## Cr3Ni3C2N2 (Cm)
SevenNet-0 (machine-learned potential) results
formation enthalpy: -0.12 eV/atom

## HgZn2Te3 (Cc)
PBEsol+D3(BJ) results
remark: doubtful: it includes the strain energy of another functional's geometry
formation enthalpy: -0.09 eV/atom

## cubic Ti₃Te (Pm3̄n, cubic)
DFT-PBEsol results
formation enthalpy: -0.42 eV/atom

## monoclinic InAlGa₃BP₆ (Cm, monoclinic)
DFT-r2SCAN results
formation enthalpy: -0.36 eV/atom

## rhombohedral Al₅PAsSb₃ (R3m, rhombohedral)
DFT-HSE06 results
formation enthalpy: -0.38 eV/atom

## tetragonal SrPt₂ZnGe (I4̄m2, tetragonal)
BEEF-vdW results
remark: doubtful: it includes the strain energy of another functional's geometry
formation enthalpy: -0.67 eV/atom

## Fe5Co4Ni (P4/m)
DFT-HSE06 results
remark: doubtful: it includes the strain energy of another functional's geometry
formation enthalpy: -0.38 eV/atom

## monoclinic In₄SSeTe₄ (Cm, monoclinic)
PET-MAD-S 1.6 (machine-learned potential) results
remark: doubtful: it includes the strain energy of another functional's geometry
formation enthalpy: -0.47 eV/atom

## tetragonal Ba₂Au₆SiGe (P4mm, tetragonal)
PET-MAD-S 1.6 (machine-learned potential) results
formation enthalpy: -0.60 eV/atom

## monoclinic Sb₂Se₃ (P2₁/m, monoclinic)
DFT-r2SCAN results
formation enthalpy: -0.24 eV/atom
expt.: Sb2Se3 (Pnma): formation enthalpy = -128 kJ/mol (at 298.15 K, by direct synthesis calorimetry)

## Pb2SeO4F2 (C2/c)
DFT (LDA) results
formation enthalpy: -1.50 eV/atom

## hexagonal La₂Cu₃Al (P6₃/mmc, hexagonal)
DFT-r2SCAN results
formation enthalpy: -0.27 eV/atom